Calculated properties

crystal	symmetry	system	functional	remark	result	experiment
SnZn₂Al₃	P4/mmm, No. 123	-	SOGGA	-	density of states within about 0.2 eV of the Fermi energy 0.437 states/eV per atom	-
α-Sn	Fd3̄m, No. 227	biaxially strained by -0.5% in the (110) plane	PET-OMat-S (machine-learned potential)	-	V/N 36.6 Å³/atom	unstrained Sn (Fd-3m): volume = 34.19 Å³/atom (diffraction)
rock-salt ZrC	Fm-3m	-2% uniaxial strain along [111]	SG4	without LO-TO splitting	highest-frequency Γ mode without LO–TO splitting 462 cm-1	unstrained ZrC (Fm-3m): zone-centre TO phonon = 13 THz (zone-centre optical mode, TO and LO not distinguished)
Ca4AsBiO	I4mm	-	PET-OMat-S+D3(BJ) (machine-learned potential)	-	bulk modulus K 51 GPa	-
Ba4CaTe5	I4/mmm	+2.4% biaxial strain in the (110) plane	TASK	-	theoretical minimum direct band gap 2.987 eV	-
GaInCu₂Se₄	I4̄, No. 82	-	evGW0@r2SCAN	-	theoretical band-gap energy 1.97 eV	-
Pd₂LuSi₂	I4/mmm, No. 139	-	WC	doubtful: it includes the strain energy of another functional's geometry	formation enthalpy -0.92 eV atom⁻¹	-
Ga₅InB₂Sb₈	R3m, No. 160	-	r2SCAN	without LO-TO splitting	highest-frequency Γ mode without LO–TO splitting 548 cm-1	-
Pd4Ni	I4/mmm	+2% uniaxial strain along [110]	LDA	-	density of states within about 0.2 eV of the Fermi energy 1.827 states/eV per atom; spin polarisation in the vicinity of the Fermi level -32.06 %; largest local magnetic moment (spin contribution) 0.795 μ_B	-
BiMnSbO₆	P312, No. 149	-	rMS-RPBEl	-	V/N 13.2 Å³/atom	-
Y₃MgN	Pm3̄m, No. 221	biaxially strained by +1.5% in the (001) plane	SCAN	-	energy difference ΔE with respect to the unstrained lattice 3.403 meV atom⁻¹; half-trace of the in-plane stress tensor (compression negative) 1.601 GPa	-
Cd₂Hg₂Se₃Te	Pm, No. 6	biaxially strained by -0.75% in the (100) plane	r2SCAN	-	theoretical band-gap energy 0.00 eV	-
Ta4WRu	P4/mmm	-	OFR2	-	density of states within about 0.2 eV of the Fermi energy 0.510 states/eV per atom	-
CuCs₅O₂Te	P4/mmm, No. 123	external pressure of 1 GPa	r2SCAN	-	volume change -4.462 %	-
CAl₄Cl₆O	R3m, No. 160	-	rVV10	without LO-TO splitting	highest-frequency Γ mode without LO–TO splitting 2038 cm-1	-
Al₂In₂PSb₃	Pmm2, No. 25	-	TM	-	V/N 29.1 Å³/atom	-